Comparing methods with experiment: volume

### B2 LaZn
| source | value | notes |
|---|---|---|
| expt. | 26.37 Å³/atom | diffraction |
| r2SCAN | 26.44 Å³/atom | calculated |
| WC | 25.14 Å³/atom | calculated |
| LDA | 24.77 Å³/atom | calculated |
| PBE | 26.65 Å³/atom | calculated |
| PBEsol | 25.11 Å³/atom | calculated |

### BaTiO3 (Amm2)
| source | value | notes |
|---|---|---|
| expt. | 12.87 Å³/atom | diffraction |
| expt. | 12.87 Å³/atom | diffraction |
| expt. | 12.85 Å³/atom | diffraction |
| PBEsol | 12.78 Å³/atom | calculated |
| LDA | 12.38 Å³/atom | calculated |
| r2SCAN | 13.02 Å³/atom | calculated |
| HSE06 | 12.94 Å³/atom | calculated |
| PBE | 13.49 Å³/atom | calculated |

### rock-salt RbCl (Fm-3m)
| source | value | notes |
|---|---|---|
| expt. | 35.63 Å³/atom | diffraction |
| expt. | 35.60 Å³/atom | diffraction |
| PBEsol | 35.02 Å³/atom | calculated |
| PBE0 | 36.84 Å³/atom | calculated |
| r2SCAN | 36.17 Å³/atom | calculated |
| LDA | 32.42 Å³/atom | calculated |
| r²SCAN0 | 35.92 Å³/atom | calculated |

### HgV2(P2O7)2 (P-1)
| source | value | notes |
|---|---|---|
| expt. | 12.29 Å³/atom | diffraction |
| r2SCAN | 12.3 Å³/atom | calculated |
| SevenNet-l3i5 (machine-learned potential) | 13.12 Å³/atom | calculated |
| r²SCAN+U | 12.42 Å³/atom | calculated |
| PBE+U | 13.12 Å³/atom | calculated |
| PBE | 12.94 Å³/atom | calculated |

### C9H20Br5N (I-4)
| source | value | notes |
|---|---|---|
| expt. | 11.64 Å³/atom | 123 K, diffraction |
| r²SCAN+rVV10 | 11.39 Å³/atom | calculated |

### Li2CrCl4 (C2/c)
| source | value | notes |
|---|---|---|
| expt. | 20.39 Å³/atom | diffraction |
| r²SCAN+U | 20.51 Å³/atom | calculated |

### C6H3Cl2NO2 (P21/m)
| source | value | notes |
|---|---|---|
| expt. | 13.26 Å³/atom | 293 K, diffraction |
| PET-OMat-S+D3(BJ) (machine-learned potential) | 12.58 Å³/atom | calculated |
| HSE06+D3(BJ) | 12.95 Å³/atom | calculated |
| rVV10 | 12.35 Å³/atom | calculated |
| r²SCAN+D4 | 12.57 Å³/atom | calculated |
| r²SCAN+D3(BJ) | 12.47 Å³/atom | calculated |

### C9H5N3S (P-1)
| source | value | notes |
|---|---|---|
| expt. | 11.41 Å³/atom | 293 K, diffraction |
| r²SCAN+rVV10 | 10.7 Å³/atom | calculated |

### Rh2NiSn (Fm-3m)
| source | value | notes |
|---|---|---|
| expt. | 14.44 Å³/atom | diffraction |
| PBEsol | 14.24 Å³/atom | calculated |
| r2SCAN | 14.46 Å³/atom | calculated |
| PET-OMat-S (machine-learned potential) | 14.81 Å³/atom | calculated |
| rSCAN | 14.56 Å³/atom | calculated |
| PBE | 14.85 Å³/atom | calculated |

### SrCuN (Pnma)
| source | value | notes |
|---|---|---|
| expt. | 17.92 Å³/atom | diffraction |
| r2SCAN | 17.74 Å³/atom | calculated |
| r²SCAN+rVV10 | 17.51 Å³/atom | calculated |

### monoclinic LaCu6
| source | value | notes |
|---|---|---|
| expt. | 15.26 Å³/atom | diffraction |
| r2SCAN | 14.9 Å³/atom | calculated |

### NdMgGa (P-62m)
| source | value | notes |
|---|---|---|
| expt. | 24.05 Å³/atom | diffraction |
| r2SCAN | 24.2 Å³/atom | calculated |